Calculations on ordered NbSe0.75S1.25 (space group Cm, no. 8) (Cm atomic arrangement with 58% mixed pairs) with r2SCAN+D3(BJ) yield a volume per atom of 20.4 Å³/atom.

Calculations on MnFe3PtNi (space group Pmm2) (at 2.5 GPa) with GGA-PBEsol (remark: doubtful) yield a volume per atom of 11.5 Å³/atom.

Calculations on Ba2Pt3HgSn4 (space group P-4m2, no. 115) with GGA-PBEsol yield a volume per atom of 24.5 Å³/atom.

Calculations on Ti6AlGaN2 (space group Amm2, no. 38) with SevenNet-0 (machine-learned potential) yield a volume per atom of 14.1 Å³/atom.

With HISS, we obtain for ordered NbMo2.5W2.5 (space group P2/c, no. 13) ((001)-plane biaxial strain: +0.5%) a volume per atom of 16.0 Å³/atom.

With HSE, we obtain for Y7Ni2TeSe (space group Imm2, no. 44) (ε_[001] = +1%, uniaxial) a volume per atom of 25.8 Å³/atom.

Calculations on C5H4Br2OS2 (space group C2/c, no. 15) with rVV10 yield a volume per atom of 14.7 Å³/atom. When C5H4Br2OS2 (C2/c) is measured, the volume is 15.00 Å³/atom (100 K, diffraction).

Calculations on K5H4Cl (space group R-3m, no. 166) with r²SCAN yield a volume per atom of 24.5 Å³/atom.

Calculations on Se (space group C2221, no. 20) (ε_[010] = -1%, uniaxial) with r2SCAN+D3(BJ) (remark: doubtful: it relaxed to a cell whose proportions differ from the given one's by over 8%) yield a volume per atom of 28.9 Å³/atom. Experiment gives unstrained Se (P21/c) a volume of 30.13 Å³/atom (diffraction).

With GGA-PBEsol, we obtain for LaPdCuLi (space group R3m, no. 160) a volume per atom of 19.4 Å³/atom.

With r2SCAN-L, we obtain for MoPd3Si2 (space group P4/mmm, no. 123) a volume per atom of 14.4 Å³/atom.

With GGA-PBEsol, we obtain for Au2InGaTe4 (space group I-42m, no. 121) a volume per atom of 31.1 Å³/atom.

Calculations on KNaBeGeCl6 (space group R3, no. 146) ((0001)-plane biaxial strain: +2%) with r²SCAN yield a volume per atom of 28.3 Å³/atom.

Calculations on La2Sn2O7 (space group Fd-3m, no. 227) (ε_[110] = -1.5%, uniaxial) with PET-OMAD-S (machine-learned potential) yield a volume per atom of 14.0 Å³/atom.

Calculations on Hf3Ti5Zn2 (space group Amm2) with r²SCAN (remark: doubtful: it relaxed to a cell whose proportions differ from the given one's by over 8%) yield a volume per atom of 18.2 Å³/atom.

Calculations on Hg3S2Se (space group P63mc, no. 186) ((0001)-plane biaxial strain: +1%) with HSE yield a volume per atom of 27.5 Å³/atom.

With SevenNet-0 (machine-learned potential), we obtain for ordered Ta0.5Nb0.5W (space group Pmmm, no. 47) ((001)-plane biaxial strain: -1.5%) a volume per atom of 16.9 Å³/atom.

Calculations on NaTiSe4 (space group P21/c) (+3% biaxial strain in the (010) plane) with DFT-LDA yield a volume per atom of 23.5 Å³/atom. When unstrained NaTiSe4 (P21/c) is measured, the volume is 23.86 Å³/atom (diffraction).

Calculations on HfPtAu7 (space group Imm2, no. 44) with HSE yield a volume per atom of 17.6 Å³/atom.

Calculations on PdIn6 (space group P4/mmm, no. 123) with r²SCAN yield a volume per atom of 24.6 Å³/atom.

With HSE, we obtain for Na6O2ClBr (space group Cmmm, no. 65) a volume per atom of 18.5 Å³/atom.

Calculations on Pb5SnS5Te (space group P3m1, no. 156) ((0001)-plane biaxial strain: -1%) with rev-vdW-DF2 yield a volume per atom of 27.8 Å³/atom.

With CHGNet 0.3.0+D3(BJ) (machine-learned potential), we obtain for 2H-ScCuO2 a volume per atom of 12.7 Å³/atom. Experiment gives it a volume of 12.79 Å³/atom (250 K, diffraction).

With HSE, we obtain for Sr2NF (space group Fd-3m, no. 227) a volume per atom of 19.0 Å³/atom.

Calculations on C32H34N2O2S2 (space group P-1, no. 2) with PBEsol+D3(BJ) (remark: doubtful: the cell isn't fully relaxed) yield a volume per atom of 8.5 Å³/atom. When it is measured, the volume is 9.44 Å³/atom (173 K, diffraction).

With PET-OMat-S (machine-learned potential), we obtain for Rb2GeBr2I2 (space group I4/mmm, no. 139) a volume per atom of 41.5 Å³/atom.

With PET-OMat-S (machine-learned potential), we obtain for Ba2CoKN (space group P4/mmm, no. 123) a volume per atom of 27.7 Å³/atom.

With PET-OMat-S+D3(BJ) (machine-learned potential), we obtain for PbH3Cl (space group Cmc21, no. 36) a volume per atom of 17.6 Å³/atom.

Calculations on CrRu8 (space group I4/mmm, no. 139) with GAM yield a volume per atom of 13.5 Å³/atom.

With rigid-ion Morse (force field), we obtain for TiO2 (space group Cmc21, no. 36) a volume per atom of 23.3 Å³/atom. Measurements on TiO2 (P42/mnm) find a volume of 10.39 Å³/atom (diffraction).

With SG4, we obtain for MoMnAs (space group P-43m, no. 215) a volume per atom of 15.1 Å³/atom.

With PET-OMat-S (machine-learned potential), we obtain for Zr2RuGe2 (space group P4/mbm, no. 127) a volume per atom of 17.7 Å³/atom.